At the HSE06@PBE level, KZn2BO3Cl2 [R32, #155] (-0.8% biaxial strain in the (0001) plane) shows a theoretical band gap of 5.7 eV. In experiments on unstrained KZn2BO3Cl2 (R32), the optical gap is 6.39 eV (UV absorption).

According to Stillinger-Weber (force field), Zn5S4Se [R3m, #160] has an atomic volume of 20 Å^3/atom.